Calculated properties

CdZnSe₂ in P6₃mc was studied in PET-OMat-S (machine-learned potential), where its volume equals 27 Å³ per atom.

BaSrZrTiO₆ in Pmm2 (2/2 superlattice) was studied in rigid-ion Morse (force field) (remark: doubtful), where its volume equals 14 Å³ per atom.

Within r2SCAN, Li₆O₂BrCl in P4/mmm (2/2 superlattice) is found to have a volume of 12 Å³ per atom.

Cd₃ZnS₂TeSe in Pm (3/3 superlattice) was studied in PBE, where its volume equals 28 Å³ per atom.

Within PET-OMat-S (machine-learned potential), NiFe₂Co in P6̄m2 is found to have a volume of 11 Å³ per atom.

In₂Ga₂SSe₃ in P3m1 was studied in PBE+D3(BJ), where its volume equals 26 Å³ per atom.

SrPd2AsP in I4mm was studied in MACE-MPA-0 (machine-learned potential), where its volume equals 19 Å³ per atom.

Within MACE-MPA-0 (machine-learned potential), manganese monoarsenide in P6₃/mmc is found to have a volume of 17 Å³ per atom. As measured, MnAs (Pnma) has a volume of 16.73 Å³/atom (diffraction).

Within r²SCAN+SOC, thorium nitride chloride in P4/nmm is found to have a volume of 20 Å³ per atom.

KLaTi₂O₆ in Pmm2 was studied in PBEsol, where its volume equals 12 Å³ per atom.

rhombohedral perovskite AlLaO₃ was studied in PBEsol, where its volume equals 11 Å³ per atom. Experimentally, it has a volume of 11.05 Å³/atom (diffraction).

Ru₂RhNiAl₄ in Pmm2 was studied in r2SCAN, where its volume equals 13 Å³ per atom.